Calculated properties

Task: estimate the HSE06 result for TaNbV3 in Cm.
Answer: cell volume per atom 15.2 Å³/atom

Q: What does vdW-DF3-opt1 give for Ca2Al2Se5 in P-3m1?
A: The enthalpy of formation is -1.36 eV per atom.

Q: What does HISS give for CdZn2S2Se in C222 (biaxial ε∥ = +1.5%, (001) plane)?
A: The cell volume per atom is 20.4 Å³/atom.

Task: estimate the GW (G0W0 from r²SCAN) result for Ca2In3GaTe8 in Pm (biaxial ε∥ = +1.2%, (010) plane).
Answer: calculated direct band gap 1.967 eV

In experiments on GaPO4 (P3121), the electronic permittivity is 2.57 (optical). In experiments on GaPO4 (quartz type, P3121), the refractive index is 1.603 (at 589 nm).
Task: estimate the AM05 result for α-cristobalite GaPO4.
Answer: ε∞ (isotropic average) 2.536 and static refractive index n(0) averaged over directions 1.592

Q: What does HSE06+D3(BJ) give for Zr3S2Se2Te2 in C2/m?
A: The enthalpy of formation is -1.46 eV per atom.

Task: estimate the vdW-DF3-opt1 result for Sc2GeS in R-3m.
Answer: density of states within about 0.2 eV of the Fermi energy 0.308 states/eV per atom and mean carrier speed at the Fermi energy 4.457 10⁵ m/s

Task: estimate the PET-MAD-S 1.6+D3(BJ) (machine-learned potential) result for ordered SrS0.25Se0.75 in Pmmm.
Answer: enthalpy of formation -2.47 eV per atom

Task: estimate the HSEsol result for BaCaNi2Ru2Ge4 in C222.
Answer: cell volume per atom 18.0 Å³/atom

Q: What does SCAN give for Na4GaI5 in I4/m?
A: The me* is 0.37 m_e.

In experiments on unstrained AlAs (F-43m), the smallest direct gap is 3.0 eV (approximate).
Q: What does HSE06 give for zinc-blende AlAs in F-43m (+1.5% biaxial strain in the (001) plane, other dimensions held)?
A: The calculated direct band gap is 2.578 eV.

Task: estimate the r²SCAN+rVV10 result for BaFe2PAs in I4mm (-0.75% axial strain in the [100] direction).
Answer: cell volume per atom 18.3 Å³/atom

Q: What does PBEsol give for L11 PtPd?
A: The density of states within about 0.2 eV of the Fermi energy is 1.890 states/eV per atom and the mean carrier speed at the Fermi energy is 3.525 10⁵ m/s.

Q: What does revTPSS give for AgGePSe in R3m?
A: The density of states within about 0.2 eV of the Fermi energy is 0.171 states/eV per atom and the mean carrier speed at the Fermi energy is 3.481 10⁵ m/s.

Q: What does LDA give for Nb6C2N in P312?
A: The cell volume per atom is 13.4 Å³/atom.

Q: What does PBEsol give for LaPt2ZnSi2 in P-3m1?
A: The density of states within about 0.2 eV of the Fermi energy is 0.450 states/eV per atom, the free-carrier plasma energy averaged over all directions is 5.069 eV, the bare in-plane plasma frequency ωp,ab is 5.465 eV, the ħω_p,c is 4.164 eV, the directionally averaged resistivity–mean free path product is 12.23 10⁻¹⁶ Ω m² and the ρ0λ within the basal plane is 11.13 10⁻¹⁶ Ω m².